Computed values

formula	space group	system	method	remark	result	expt.
rhombohedral iridium telluride IrTe	R-3m, rhombohedral	-	r²SCAN+D4	-	average volume per atom 22.4 Å³/atom	IrTe (P63/mmc): volume 18.09 Å³/atom (diffraction)
orthorhombic Hf3CN(012) slab	Fddd, orthorhombic	-	DFT-r2SCAN	-	vacuum work function 3.21 eV	-
cyclodecasulfur (sulphur)	-	-	the Bethe-Salpeter equation for an X-ray absorption spectrum (on r²SCAN's bands)	-	S K-edge XANES first-peak cross section (BSE) 0.67 Mb	-
HgTe2	Pa-3	-	r²SCAN+rVV10	-	enthalpy of formation -0.01 eV atom⁻¹	-
rhombohedral dysprosium sesquisulfide (Dy2S3)	R-3c, rhombohedral	-	DFT-r2SCAN	4f moments left out	net magnetization 0.00 μB per atom	-
Ag3Zn5Al3	R3m	-	DFT-r2SCAN	-	net magnetization 0.00 μB per atom	-
hexagonal hafnium(II) chloride (HfCl2)	P63/mmc, hexagonal	-	DFT-HSE06	-	calculated band gap 1.33 eV	-
cubic V-Fe-Ru-Al compound VFeRuAl	F-43m, cubic	temperature: 300	Boltzmann equation in PET-MAD, on a structure that the potential relaxed and DFT didn't	-	relative coherence contribution to the lattice thermal conductivity at 300 K (BTE, machine-learned potential) 0.00 %; τ_4ph⁻¹/τ_tot⁻¹ for heat-carrying phonons at T = 300 K (machine-learned potential, Boltzmann equation) 4.0 %; Λ_50 at 300 K (phonon BTE, MLIP) 74.3 nm; κ_L along a at 300 K (MLIP, BTE) 35.00 W/m-K; κ_lat along the b axis at 300 K from the phonon Boltzmann equation with a machine-learned potential 35.00 W/m-K; c-axis lattice thermal conductivity at 300 K from the Boltzmann transport equation with a machine-learned potential 35.00 W/m-K	-
trigonal mercury selenide HgSe2	P3121, trigonal	-	r²SCAN+rVV10	-	modulus of elasticity in shear 13 GPa; E 34 GPa	-
tetragonal Cu-Ag-Zn compound CuAg2Zn3	P4/mmm, tetragonal	-	DFT-r2SCAN	-	average volume per atom 14.5 Å³/atom	-
monoclinic tantalum selenide Ta5Se8	C2/m, monoclinic	-	r²SCAN+rVV10	-	bulk modulus K 70 GPa	-
tetragonal Ta-Tc compound Ta3Tc(102) slab	P4/mmm, tetragonal	-	DFT-r2SCAN	-	γ_surf 2.88 J/m2	-